Calculated properties

CdCaO2 [P4/mmm] by HSE12 → volume 13 Å³/atom
MoTa5 [P-1] by EAM (force field) → volume 18 Å³/atom
CuRh2Ta [Fm-3m] by SevenNet-l3i5 (machine-learned potential) → volume 15 Å³/atom
Pd2Ni4Mg3Sb3 [Imm2] by GAM → volume 16 Å³/atom
SnMgBr6 [R-3], -3% (0001) biaxial strain by SevenNet-0 (machine-learned potential) → volume 30 Å³/atom
Ga2AlP2Bi [I-4m2] by GGA-PBEsol → volume 24 Å³/atom
HgSe [P3_221], -0.75% strain applied along the [1-100] axis by r²SCAN → volume 28 Å³/atom [measured: unstrained HgSe (F-43m): volume = 28.15 Å³/atom (diffraction)]
Al3Zr2 [P4/m] by r²SCAN-L → volume 18 Å³/atom